Compound	Space group	Case	experimental value	Method	Remark	Result
polar orthorhombic (Pca21) ZrO2 with Be on 9.38% of the cation sites and compensating vacancies on 4.69% of the O sites	-	stress-free, one quasi-random Zr29Be3O61 cell	-	DFT (LDA)	not checked against measurements; a more distorted form of the stress-free polar phase is lower	lattice constant a 5.191 Å; lattice constant b 5.022 Å; lattice constant c 5.033 Å
wurtzite GaN with Er on 33.3% of the cation sites	-	stress-free, one quasi-random Ga32Er16N48 cell	-	DFT-HSE06	not checked against measurements	lattice constant a 3.394 Å; lattice constant c 5.304 Å
polar orthorhombic (Pca21) HfO2 with Si on 3.12% of the cation sites and Sn on 3.12% of the cation sites	-	stress-free, one quasi-random Hf30SiSnO64 cell	-	DFT (LDA)	not checked against measurements	lattice constant a 5.194 Å; lattice constant b 4.962 Å; lattice constant c 4.988 Å
perovskite modification of LaScO3	-	(001) film at +3% biaxial strain, space group P21/m, pseudocubic axes a ≤ b	-	DFT (LDA)	not checked against measurements	lattice constant a 4.113 Å; lattice constant b 4.113 Å; lattice constant c 3.911 Å; volume per formula unit 66.12 Å³; mean bond angle at the anions that join octahedra 147.8 degrees; largest deviation of a cell angle from 90° 1.4 degrees
zinc blende GaN with Ca on 8.33% of the cation sites and Ti on 8.33% of the cation sites	-	stress-free, one quasi-random Ga40Ca4Ti4N48 cell	-	DFT-r2SCAN	not checked against measurements	lattice constant a 4.567 Å
polar orthorhombic (Pca21) Hf0.5Zr0.5O2 with Y on 6.25% of the cation sites and compensating vacancies on 1.56% of the O sites	-	(111) film at +1% biaxial strain, one quasi-random Hf15Zr15Y2O63 cell	-	r²SCAN+rVV10	not checked against measurements	lattice constant a 5.279 Å; lattice constant b 5.077 Å; lattice constant c 5.112 Å
Ge-substituted anatase TiO2 (1 Ge on Ti sites per 8 formula units)	-	stress-free, space group P-42m, the ideal anatase cell's axes a ≤ b	-	r²SCAN+rVV10	not checked against measurements	lattice constant a 3.757 Å; lattice constant b 3.757 Å; lattice constant c 9.538 Å; volume per formula unit 33.66 Å³
polar orthorhombic (Pca21) ZrO2 with Lu on 12.5% of the cation sites and compensating vacancies on 3.12% of the O sites	-	stress-free, one quasi-random Zr28Lu4O62 cell	-	DFT-HSE06	not checked against measurements; the polar phase is strongly distorted	lattice constant a 5.256 Å; lattice constant b 5.096 Å; lattice constant c 5.124 Å
magnesium-doped ZnO, hexagonal BN-like polymorph with planarity enforced, 58.3% cation-site doping	-	stress-free, one quasi-random Mg28Zn20O48 cell	-	DFT-r2SCAN	not checked against measurements	lattice constant a 3.466 Å; lattice constant c 4.273 Å
gallium arsenide (GaAs)	F-43m	under a constant hydrostatic tension of 2 GPa	GaAs (zinc blende, F-43m) at ambient pressure: a = 5.654 Å (300 K)	RPBE	-	lattice constant a 5.883 Å
wurtzite GaN alloyed with Mg and Nb at 25% and 12.5% of the cation sites, respectively	-	stress-free, one quasi-random Ga30Mg12Nb6N48 cell	-	DFT (LDA)	not checked against measurements	lattice constant a 3.235 Å; lattice constant c 5.174 Å
wurtzite AlN with Sc on 25% of the cation sites	-	(0001) film at +2% biaxial strain, one quasi-random Al36Sc12N48 cell	-	r²SCAN+rVV10	not checked against measurements	lattice constant a 3.285 Å; lattice constant c 4.885 Å
Y–Ce co-doped polar o-phase HfO2 (Pca2_1) with Y on 6.25% and Ce on 3.12% of cation sites, compensated by vacancies on 1.56% of O sites	-	stress-free, one quasi-random Hf29Y2CeO63 cell	-	DFT-PBEsol	-	lattice constant a 5.246 Å; lattice constant b 5.046 Å; lattice constant c 5.082 Å
polar orthorhombic (space group No. 29) Hf0.5Zr0.5O2 with Ca on 3.12% of cation sites, compensating V_O on 1.56% and uncompensated V_O on 1.56% of O sites	-	stress-free, one quasi-random Zr16Hf15CaO62 cell	-	DFT (LDA)	not checked against measurements	lattice constant a 5.179 Å; lattice constant b 5.005 Å; lattice constant c 5.033 Å
perovskite modification of CaHfO3	-	(001) film at +2% biaxial strain, space group P21/m, pseudocubic axes a ≤ b	-	DFT-PBEsol	not checked against measurements	lattice constant a 4.054 Å; lattice constant b 4.054 Å; lattice constant c 3.933 Å; volume per formula unit 64.59 Å³; mean bond angle at the anions that join octahedra 146.6 degrees; largest deviation of a cell angle from 90° 1.9 degrees
ZrAu3	Pmmn	with the a axis shorter than b	a = 4.802 Å (polycrystal, X-ray Rietveld refinement, on the paper's own axes)	RPBE	-	lattice constant a 4.9065 Å; lattice constant b 6.227 Å; lattice constant c 4.9928 Å